DFT results

## cubic perovskite FeBiO3
DFT-LDA results
remark: doubtful
cell volume per atom: 10.8 Å^3/atom
experimental value: FeBiO3 (R3c): volume 12.40 Å³/atom (10 K, diffraction)

## trigonal titanium dioxide (space group P3221)
rigid-ion Morse (force field) results
cell volume per atom: 19.2 Å^3/atom
experimental value: TiO2 (P42/mnm): volume 10.41 Å³/atom (diffraction)

## orthorhombic AuGaSeTe (space group I212121)
r²SCAN results
cell volume per atom: 27.3 Å^3/atom

## rock-salt TiC (space group Fm-3m)
AM05 results
cell volume per atom: 9.9 Å^3/atom
experimental value: volume 10.13 Å³/atom (diffraction)